Calculated properties

rev-vdW-DF2 gives CrMoN3F3 in Cm a net spin moment of 0.12 μB per atom. DFT-PBE gives ordered Sc0.25In0.25Ga0.25Al0.25N in No. 1 (56% unlike-species pairs, P1 ordering) a density ρ of 4.937 g/cc, an average nearest-neighbor distance of 1.981 Å, an a of 6.325 Å, a unit-cell edge length b of 6.728 Å and a cell length c of 8.594 Å. DFT-PBE gives CsRbCd2F6 in Fm-3m (+1% uniaxial strain along [111]) an atomic volume of 18.7 Å³ per atom. PET-MAD-S 1.6 (machine-learned potential) predicts that SnSi2Ge3 in No. 20 has an incompressibility of 67 GPa. DFT-PBEsol predicts that CuAgCl2 in P-4m2 (at 1 GPa) has an a of 3.736 Å, a cell length c of 6.045 Å, a density ρ of 4.768 g/cc, an average nearest-neighbor distance of 2.343 Å, a minimum first-shell coordination distance d_min of Cl of 2.278 Å and a longest Cl–neighbour distance in the first coordination sphere of 2.539 Å. GW (G₀W₀@LDA) gives rock salt sodium bromide a calculated direct band gap of 6.545 eV. When it is measured, the band gap is 7.4 eV. DFT-PBEsol gives La3Ti2N3O4 in I-4m2 an a of 3.902 Å, a cell length c of 20.51 Å, a density ρ of 6.577 g/cc, an average nearest-neighbor distance of 2.130 Å, a minimum first-shell coordination distance d_min of N of 1.917 Å and a longest N–neighbour distance in the first coordination sphere of 1.955 Å. AM05 predicts that YZnSn in No. 46 has an atomic volume of 22.1 Å³ per atom. PET-OMAD-S (machine-learned potential) gives ordered AlP0.5As0.5 in No. 115 a ΔEf of -0.49 eV atom⁻¹. PET-MAD-S 1.6 (machine-learned potential) gives PbSnPBi in R3m (remark: doubtful: it relaxed to a cell whose proportions differ from the given one's by over 8%) a ΔEf of 0.25 eV atom⁻¹. DFT-PBE gives calcite-type titanium borate an average DOS within approximately ±0.2 eV of the Fermi level of 0.618 states/eV per atom, a spin polarisation in the vicinity of the Fermi level of 100 % and a highest spin magnetic moment among all atomic sites of 0.924 μ_B. Stillinger-Weber (force field) predicts that wurtzite mercury telluride ((11-20) plane strained biaxially by +1.5%, remaining dimensions unchanged) (remark: without LO-TO splitting) has a maximum zone-center phonon frequency (no LO-TO splitting) of 166 cm^-1. As measured, HgTe (zinc blende, F-43m) has a highest zone-centre phonon of 116 cm⁻¹ (film, 1.5 K, resonant Raman scattering). CHGNet 0.3.0 (machine-learned potential) gives Cu2MgSnS4 (copper magnesium tin sulfide) in No. 164 (pressurized to 2 GPa) an atomic volume of 21.7 Å³ per atom. DFT-PBEsol gives Na3Cr3GeO8 in No. 10 (uniaxial strain ε = -1% along [010]) a longest Cr–neighbour distance in the first coordination sphere of 2.007 Å and an avg. transverse strain εT of 0.220 %. DFT-r2SCAN predicts that Ti11VO24 in No. 25 has a net spin moment of 0.03 μB per atom. DFT (LDA) predicts that Cu2InScO4 in No. 10 (remark: doubtful) has a harmonic mean of the directional hole effective masses of 3.416 m_e. DFT-PBE predicts that CoAg2Al in No. 156 (pressurized to 15 GPa) has an average DOS within approximately ±0.2 eV of the Fermi level of 0.571 states/eV per atom, an average Fermi velocity of 4.393 10⁵ m/s, a spin polarisation in the vicinity of the Fermi level of -22.47 % and a highest spin magnetic moment among all atomic sites of 0.831 μ_B. DFT-r2SCAN gives ordered Na0.8Li0.2Br in No. 139 (+1% [001] uniaxial strain, lateral dimensions fixed) a ΔE vs. the undeformed cell of 0.364 meV per atom and a tension-positive uniaxial stress of 0.451 GPa. DFT-r2SCAN predicts that CaIn2Si2 in No. 99 (biaxial ε∥ = -1%, (001) plane) has a ΔE vs. the undeformed cell of 1.878 meV per atom and an average in-plane stress (tensile positive) of -1.120 GPa. DFT-PBEsol predicts that NbSn3O8 in R-3m (at 2.5 GPa) has an a of 3.534 Å, a cell length c of 35.90 Å, a density ρ of 7.404 g/cc, an average nearest-neighbor distance of 2.146 Å and an average distance from the Sn site to its 8 nearest neighbors of 2.214 Å. DFT-PBE gives PbZrNAs in No. 156 a ΔEf of -0.47 eV atom⁻¹. DFT-PBEsol gives Al2NP in No. 156 an atomic volume of 14.9 Å³ per atom. HSE06@PBE predicts that NaH (sodium hydride) in No. 225 (biaxial ε∥ = -2.25%, (001) plane) has a calculated direct band gap of 5.841 eV. DFT-r2SCAN gives Li3TaO4 in Pmn21 (+0.5% uniaxial strain along [001]) a longest Li–neighbour distance in the first coordination sphere of 2.055 Å. PBE+U predicts that Ag8MnO6 in R-3 has a net spin moment of 0.15 μB per atom. HSE06@PBE gives YBi2O4Cl in P4/mmm (+1.5% uniaxial strain along [001]) a calculated direct band gap of 2.915 eV. DFT-PBEsol predicts that RuNiSi2 in No. 4 (uniaxial strain ε = +0.8% along [001]) has an atomic volume of 12.0 Å³ per atom. DFT (LDA) predicts that SiC (silicon carbide) in No. 187 has a calculated direct band gap of 1.794 eV. In the lab, SiC (3C, F-43m) shows a smallest direct gap of 5.8 eV (X5v-X1c critical point transition, assigned with band calculation, reflectivity). optB88-vdW predicts that PbGe4 in No. 119 (biaxial ε∥ = +3.6%, (001) plane) has an average DOS within approximately ±0.2 eV of the Fermi level of 0.178 states/eV per atom, a ΔE vs. the undeformed cell of 14.75 meV per atom and an average in-plane stress (tensile positive) of 2.205 GPa. DFT-PBE gives ordered Ta0.5Nb0.5C in No. 166 (pressurized to 6 GPa) an average DOS within approximately ±0.2 eV of the Fermi level of 0.327 states/eV per atom and an average Fermi velocity of 7.654 10⁵ m/s. r²SCAN+D3(BJ) gives In2AlN2Sb in No. 156 a calculated bandgap of 0.00 eV. PET-OMAD-S+D3(BJ) (machine-learned potential) predicts that NaGaTe2 in I4/mcm has an elastic stiffness c44 of 16.27 GPa and a Poisson's ratio νH in the Hill approximation of 0.296.